Q: What does DFT (PBEsol) give for KNa2SbS2Se2 (space group No. 42)?
A: The mean atomic volume is 26.2 A^3/atom.

Task: estimate the DFT (PBEsol) result for Mg3VO4 (space group No. 13) ((100) biaxial strain, ε = -2.4%).
Answer: mean atomic volume 9.0 A^3/atom

Task: estimate the SevenNet-0 (machine-learned potential) result for Li2HgPbO4 (space group No. 121) (remark: doubtful: it relaxed to a cell whose proportions differ from the given one's by over 8%).
Answer: mean atomic volume 14.4 A^3/atom

Q: What does PET-MAD-S 1.6 (machine-learned potential) give for ordered Cd0.75Zn0.25Te (space group No. 215)?
A: The mean atomic volume is 33.4 A^3/atom.

Q: What does HSE06 hybrid DFT give for ordered Mg0.5Cd0.5O (space group No. 166) ((0001) biaxial strain, ε = +2%)?
A: The mean atomic volume is 11.5 A^3/atom.

Q: What does DFT (PBEsol) give for Rb2AcBiS4 (space group No. 10)?
A: The mean atomic volume is 29.9 A^3/atom.

Q: What does MS0 give for YSi2TaSe8 (space group I-4m2)?
A: The mean atomic volume is 25.2 A^3/atom.

Task: estimate the DFT (PBEsol) result for TaW3Mo4 (space group No. 47) ((100) biaxial strain, ε = +1.5%).
Answer: mean atomic volume 16.0 A^3/atom

Task: estimate the r2SCAN meta-GGA result for RbCs2As (space group No. 225).
Answer: mean atomic volume 42.2 A^3/atom

Q: What does vdW-DF-cx give for Sr2AsBr (space group No. 166) ((0001) biaxial strain, ε = +1.2%)?
A: The mean atomic volume is 32.6 A^3/atom.

Q: What does HSE06 hybrid DFT give for ordered CdS0.25Se0.5Te0.25 (space group No. 115) (at 6 GPa)?
A: The mean atomic volume is 26.8 A^3/atom.

Q: What does PET-OMAD-S (machine-learned potential) give for HfNb2Mo (space group P4/mmm)?
A: The mean atomic volume is 17.8 A^3/atom.

Task: estimate the PET-OMat-S+D3(BJ) (machine-learned potential) result for Ca2Y2AgAuTe6 (space group Amm2).
Answer: mean atomic volume 28.0 A^3/atom

Q: What does PET-OMAD-S+D3(BJ) (machine-learned potential) give for Ba6ZrSe5S3 (space group No. 42)?
A: The mean atomic volume is 33.1 A^3/atom.

Task: estimate the Stillinger-Weber (force field) result for ordered ZnS0.5Se0.5 (space group No. 156) ((0001) biaxial strain, ε = +0.5%).
Answer: mean atomic volume 21.6 A^3/atom

Task: estimate the WC result for AuIn2 (space group No. 140).
Answer: mean atomic volume 22.1 A^3/atom
Measurements on AuIn2 (Fm-3m) find a volume of 22.91 Å³/atom (diffraction).